DFT results

formula, space group, functional, formation energy per atom [eV atom⁻¹], expt.
Tm6Ni2Sn, Immm, PBEsol, -0.4, -
diarsenic pentasulfide (As2S5), "P2_1/c, #14", r2SCAN+rVV10, -0.1, "As2S5 (amorphous): formation enthalpy -146 kJ/mol, or -0.216 eV/atom (298.15 K)"
SnBa4Sb, "I4mm, #107", r2SCAN, -0.9, -
Sb2TeSe2, "R-3m, #166", HSE06+D3, -0.2, -
dehydroxylated pyrophyllite (Al2Si4O11), "P-1, #2", r2SCAN+D4, -3.1, -
TiSrSi2O7, "Cmcm, #63", r2SCAN, -3.2, -
VGa2O4, "Imma, #74", r2SCAN+U, -2.2, -
triclinic CaGe2O5, -, HSE06, -2.1, -
beta-trimagnesium diarsenide, "P-3m1, #164", r2SCANh, -0.8, Mg3As2 (phase not stated): formation enthalpy -88.8 kcal/mol (298 K)
L12 Pd3Fe, "Pm-3m, #221", r2SCAN, -0.2, formation enthalpy -63.99 kJ/mol (high-temperature direct synthesis calorimetry)
Sc4SiS2, "R-3m, #166", r2SCAN, -1.4, -
VNb4CaO12, "P1, #1", r2SCAN+U, -3.0, -
Nb3Te4Se2, C2/m, r2SCAN+rVV10, -0.7, -
AlYS3, "Ama2, #40", r2SCAN, -1.8, -
InRh2As, "P2_1/c, #14", r2SCAN+rVV10, -0.5, -
bismuth disulfide (BiS2), "C2/m, #12", r2SCAN+rVV10, -0.4, -
NiCoMg, "Amm2, #38", r2SCAN, -0.1, -
ZnCd2MgO4, "Imma, #74", HSE06, -1.5, -
molybdenum oxide trifluoride (MoOF3), "P2_1/c, #14", HSEsol, -2.4, -
BaSrZn, P4/nmm, rev-vdW-DF2, -0.2, -
Ti3ON, R3c, r2SCAN, -1.9, -
TlSbO4, "P2_1/c, #14", r2SCAN, -1.2, -
orthorhombic thulium cobaltite, -, r2SCAN+U, -2.7, -
Al3GaCo3, "R-3m, #166", r2SCAN, -0.3, -
Hg3SeS2, "Cc, #9", vdW-DF-cx, -0.1, -
caesium aluminate (CsAlO2), "Fd-3m, #227", r2SCAN0, -2.8, -
Nb2Ba4O9, "P-62m, #189", r2SCAN, -3.1, -
Mg2SCl2, "P-3m1, #164", r2SCAN, -2.0, -
Ga2BiS4, "P4/nnc, #126", r2SCAN+rVV10, -0.7, -
Ga3CuP2Se2, "P-4m2, #115", r2SCAN+rVV10, -0.5, -
TaTiB4, "P6/mmm, #191", r2SCAN, -0.9, -
Bi2Sr4O, "I4mm, #107", r2SCAN+rVV10, -1.7, -